lithium cadmium gallium sulfide (LiCd2GaS4) (I-4, No. 82) by r2SCAN → electron band mass 0.23 mₑ
VFe intermetallic (P4/nmm, No. 129) by AM05 (remark: doubtful: it includes the strain energy of another functional's geometry) → ΔEf -0.12 eV/atom
strontium scandium oxide (Sr2Sc2O5) (P4/mmm, No. 123) by r2SCAN → volume per atom 14.5 Å³/atom
Ti5NbIr6 intermetallic (Immm, No. 71) by r2SCAN+SOC → density of electronic states g(E) within roughly 0.4 eV on either side of the Fermi level 0.570 states/eV per atom
HfRh (P4/mmm), on the lattice of TiRh by PET-OMat-S (machine-learned potential) → C44 97.61 GPa, VRH Poisson's ratio 0.387, longitudinal wave velocity of the polycrystalline aggregate 5.289 km s⁻¹, transverse sound velocity vt of the polycrystalline aggregate 2.275 km s⁻¹, Debye temperature from elastic wave velocities 310.6 K [experiment: unstrained HfRh (phase not stated): Debye temperature 270 K (calorimetric, annealed 3 h at 1600 C)]
indium gallium aluminum phosphide (In2GaAlP4) (R3m, No. 160) by PBE0 → calculated band-gap energy 2.38 eV [experiment: Al0.25Ga0.25In0.5P (alloy, F-43m): band gap 2.25 eV (disordered alloy, at direct-indirect crossover composition)]
AlN (F-43m), at 12 GPa by vdW-DF-cx → hole conductivity effective mass (directional harmonic mean) 1.056 mₑ
CuBi2O6 (C2) by r2SCAN → density of electronic states g(E) within roughly 0.2 eV on either side of the Fermi level 0.123 states/eV per atom, electron spin polarization in an energy window around EF -61.41 %, largest local magnetic moment (spin contribution) 0.650 Bohr magnetons
CeNiAlSn3 (Cmcm) by HSE06 → ΔEf -0.42 eV/atom
cobalt nickel germanide (CoNi2Ge) (P4/mmm, No. 123) by SevenNet-l3i5 (machine-learned potential) → volume per atom 11.3 Å³/atom
C34H20F4O2 (P-1, No. 2) by rVV10 (remark: without LO-TO splitting) → highest-frequency Γ mode without LO–TO splitting 3147 1/cm
SrMg2Ag2 intermetallic (I4/mmm, No. 139) by HISS → volume per atom 25.7 Å³/atom
UAu2 intermetallic (Cmmm, No. 65) by r2SCAN → volume per atom 20.7 Å³/atom [experiment: UAu2 (P-3m1): volume 20.30 Å³/atom (diffraction)]
ScSiGe (Cmcm, No. 63) by HSE06 → calculated band-gap energy 0.00 eV
C22H24S2 (P-1, No. 2), under an applied pressure of 1 GPa by LDA (remark: doubtful) → electron band mass 5.13 mₑ
IrNi5 (P-62m), +1.5% biaxial strain in the (0001) plane by PBEsol → net magnetic moment μ 0.68 μB per atom